First-principles data

We ran DFT-r2SCAN on Al5C3N (P63mc) and found that its bulk elastic modulus is 176 GPa.

We ran r2SCAN+U on Mn2Te3O8 (No. 15) and found that its elastic stiffness C11 is 76.3 GPa, its elastic stiffness C12 is 26.0 GPa, its elastic stiffness C13 is 26.8 GPa, its elastic stiffness C22 is 89.1 GPa, its elastic stiffness C23 is 19.0 GPa and its elastic stiffness C33 is 82.5 GPa.

When Rb2CaH4 (I4/mmm) is calculated with DFT-r2SCAN, the elastic stiffness C11 is 42.2 GPa, the elastic stiffness C12 is 7.7 GPa, the elastic stiffness C13 is 8.4 GPa, the elastic stiffness C33 is 36.7 GPa, the elastic stiffness C44 is 10.5 GPa and the elastic stiffness C66 is 14.7 GPa.

Measurements on (H3O)2C2O2N8 (C2/m) find a volume of 9.45 Å³/atom (173 K, diffraction). We ran r2SCAN+rVV10 on (H3O)2C2O2N8 (C2/m) and found that its average volume per atom is 8.6 A^3/atom.